Calculated properties

Compound, Symmetry, System, Method, Remark, Atomic volume [Å³/atom], lab value
Ti₃Au₂In, P4/mmm, at p = 8 GPa, PBEsol, -, 16, -
Sr2NCl, Fd-3m, -, r²SCAN, -, 23, Sr2NCl (R-3m): volume 22.81 Å³/atom (diffraction)
TiMo₂, P6₃/mmc, -, r²SCAN, -, 17, -
TiCo₂CuAl₂, Amm2, -, r²SCAN, -, 12, -
ordered Cd₀.₄Zn₀.₆Se₀.₆Te₀.₄, R3m, -, r²SCAN, -, 27, -
CrMnF6, R-3, -, PBEsol, -, 12, -
NbS, P6̄m2, -, SCAN+rVV10, -, 15, volume 15.55 Å³/atom (diffraction)
HgS, P4₂/mnm, -, PET-OMAD-S (machine-learned potential), -, 27, HgS (F-43m): volume 25.05 Å³/atom (diffraction)
BaPdGa₆, P4/mmm, under biaxial strain of +2% in the (001) plane, r²SCAN, -, 21, -
RuAg, Pm3̄m, -, PET-OMAD-S (machine-learned potential), -, 15, -
MnCo₃Ga₄, P4/mmm, -, PET-OMat-S (machine-learned potential), -, 12, -
HfZr2CoNi2Al3, Amm2, -2% biaxial strain in the (001) plane, r²SCAN, -, 15, -
TaVP2O10, P4mm, at 6 GPa, r²SCAN, -, 11, -
Zr₃SSe₂Te₃, P3m1, -, r²SCAN+rVV10, -, 28, -
TiP₂O₆F₂, P3̄m1, -, HSE06+D3, -, 13, -
Ti₂CrIr₂NiAl₂, P4̄m2, -, LDA, -, 13, -
ZrTa₂S₂Se₄, P3m1, -, rev-vdW-DF2, -, 23, -
Sc2OsAg, P4/mmm, -, PBEsol, -, 18, -
VPd₂Au, P4/mmm, -, HISS, -, 15, -
C10H6N4O4, Fmmm, at 1.5 GPa, LDA, -, 8, "C10H6N4O4 (Fmmm) at ambient pressure: volume 9.86 Å³/atom (293 K, diffraction)"
CdHg4S2Se3, Imm2, -, r²SCAN+rVV10, -, 27, -
ordered ScTe₀.₅S₀.₅, P4/mmm, -, HSE12, -, 22, -
Ag₃Al₅, Cm, under biaxial strain of -1% in the (001) plane, EAM (force field), -, 17, -
beta-V₂O₅, -, -, rev-vdW-DF2, -, 12, V2O5 (Pmmn): volume 12.91 Å³/atom (diffraction)
NbVNi₁₂In₂, I4/mmm, -, PBEsol, -, 12, -
Cd3STe2, Imm2, -, SOGGA, -, 30, -
MgCN₂, R3̄m, -, TM, -, 11, -
Ba₂FePbO₆, Fm3̄m, -, r²SCAN, not the ground state, 14, -
Ag₃PSe₄, Pmn2₁, -, AM05, -, 24, -
ordered GaSb₀.₂₅As₀.₇₅, Cm, [001] axis strained uniaxially by -1.5%, r²SCAN, -, 24, -
Mg₅Y₃, I4/mmm, -, HSE06, -, 26, -
HgZn4S2Te3, R3m, +1% biaxial strain in the (0001) plane, PET-OMAD-S (machine-learned potential), -, 26, -